IrCo3Si4 in R3, #146 by SevenNet-l3i5 (machine-learned potential) -> mean atomic volume 11.6 Å³ per atom
CaTiCd4Sb4 in P2/m, -1.2% uniaxial strain along [010] by PET-OMat-S (machine-learned potential) -> mean atomic volume 27.5 Å³ per atom
Nb2Zr3Al in R32, #155 by PET-OMat-S (machine-learned potential) -> mean atomic volume 20.4 Å³ per atom
VIr3 in I4/mmm by PBEsol -> mean atomic volume 13.7 Å³ per atom [lab value: VIr3 (Pm-3m): volume = 13.85 Å³/atom (diffraction)]
KLaHfZrO6 in I-4, #82 by MACE-MPA-0 (machine-learned potential) -> mean atomic volume 14.0 Å³ per atom
TaNbCo6 in P4/mmm, #123, at 12 GPa by PBE -> mean atomic volume 11.5 Å³ per atom
cubic BaTiO3, biaxially strained by -1.2% in the (001) plane by rigid-ion Morse (force field) -> mean atomic volume 12.7 Å³ per atom [lab value: unstrained BaTiO3 (Pm-3m): volume = 13.61 Å³/atom (diffraction)]
HfSi2CGe2 in Cm, #8 by PET-OMAD-S (machine-learned potential) -> mean atomic volume 17.6 Å³ per atom
CdHgZn3S5 in R3m, #160, biaxially strained by +1.6% in the (0001) plane by Stillinger-Weber (force field) -> mean atomic volume 22.1 Å³ per atom
InGaAlP3 in P3m1, #156, biaxially strained by +0.75% in the (11-20) plane by PBEsol -> mean atomic volume 22.1 Å³ per atom
anatase TiO2 in I41/amd, #141, at 4.5 GPa by MACE-MPA-0 (machine-learned potential) -> mean atomic volume 11.5 Å³ per atom [lab value: TiO2 (I41/amd) at ambient pressure: volume = 12.01 Å³/atom (diffraction)]
Fe3Ni3C2 in C2, -1.5% uniaxial strain along [001] by PBEsol -> mean atomic volume 9.6 Å³ per atom
Ge7Si5 in P3m1, #156, biaxially strained by +3% in the (10-10) plane by GFN1-xTB (tight binding) -> mean atomic volume 24.3 Å³ per atom
LiNbO3 in Amm2 by MACE-MPA-0 (machine-learned potential) -> mean atomic volume 13.1 Å³ per atom [lab value: LiNbO3 (R3c): volume = 10.62 Å³/atom (300 K, diffraction)]
BaSrV2O6 in P-6m2 by PBEsol -> mean atomic volume 12.9 Å³ per atom
Se in Pmma, #51 by r2SCAN+D3(BJ) -> mean atomic volume 23.7 Å³ per atom [lab value: Se (P21/c): volume = 30.28 Å³/atom (diffraction)]